First-principles data

Q: What does DFT (r2SCAN) give for monoclinic Rh5Co in P2/m (up-up-down spin configuration)?
A: The net magnetic moment μ is 0.26 μB per atom.

Task: estimate the r²SCAN-L result for C8H10Se4 in P21.
Answer: average electron effective mass 3.87 m_e

Q: What does HSE06+D3 give for triclinic Sn6H16O4P2 in P-1 (+1.5% (100) biaxial strain)?
A: The lattice parameter a is 5.650 Å, the lattice constant b is 7.640 Å, the length of lattice vector c is 11.59 Å, the ρ_calc is 3.055 g/cm3, the nearest-neighbor distance averaged over all atoms is 1.557 Å and the d_min(Sn–first shell) is 1.698 Å.

Q: What does rSCAN give for cubic Rh2AgGe in Fm-3m?
A: The E_form is -0.16 eV per atom.

Q: What does optPBE-vdW give for orthorhombic Ag3Cu3Pt in Cmcm (-0.5% (100) biaxial strain)?
A: The DOS near EF (about ±0.4 eV) is 0.304 states/eV per atom, the E(ε) − E(0) is 0.410 meV per atom and the average in-plane stress (tensile positive) is -0.793 GPa.

Q: What does r²SCAN+rVV10 give for hexagonal FeCo4Pt in P6/mmm (shear strain of +3% between the [0001] and [11-20] directions)?
A: The spin polarisation near the Fermi level is -64.35 %, the maximum local spin moment is 3.051 Bohr magnetons, the E(ε) − E(0) is 0.604 meV per atom and the shear stress is 0.359 GPa.

Q: What does DFT (PBEsol) give for Gd6UO12 in R-3?
A: The bulk modulus is 142 GPa.

Q: What does MACE-MPA-0 (machine-learned potential) give for V7Co in Pm-3?
A: The E_form is -0.06 eV per atom.

Q: What does hybrid DFT (HSE06) give for rhombohedral MnCr2GeSe6 in R3 (remark: doubtful: it includes the strain energy of another functional's geometry)?
A: The E_form is -0.59 eV per atom.

Task: estimate the DFT (r2SCAN) result for monoclinic Rh6Pt in C2/m (-0.8% strain applied along the [010] axis).
Answer: V/N 13.9 Å3/atom

Q: What does r²SCAN+SOC give for B2 TiAu in Pm-3m?
A: The DOS near EF (about ±0.2 eV) is 0.802 states/eV per atom, the maximum local spin moment is 0.813 Bohr magnetons and the max. abs. orbital moment on a single atom is 0.026 Bohr magnetons.
In the lab, TiAu (orthorhombic Pmma) shows an ordered moment of 0.15 μB (for Ti, neutron diffraction).

Task: estimate the GLLB-SC result for titanite-type CaGe2O5 in C2/c (at 16 GPa).
Answer: calculated Eg 6.22 eV

Q: What does PET-OMat-S (machine-learned potential) give for orthorhombic Fe2Ni5Pd5 in Pmm2 (67% unlike-species pairs, Pmm2 ordering)?
A: The bulk modulus is 144 GPa.

Task: estimate the r²SCAN+D3(BJ) result for C4H5ClN2O4 in P21/c (at 3 GPa).
Answer: V/N 8.9 Å3/atom
When C4H5ClN2O4 (P21/c) at ambient pressure is measured, the volume is 10.63 Å³/atom (294 K, diffraction).

Task: estimate the hybrid DFT (HSE06) result for tetragonal Fr2AsOF5 in I4mm.
Answer: V/N 22.7 Å3/atom

Q: What does DFT (r2SCAN) give for trigonal Sn9Si2C in P3m1?
A: The V/N is 29.2 Å3/atom.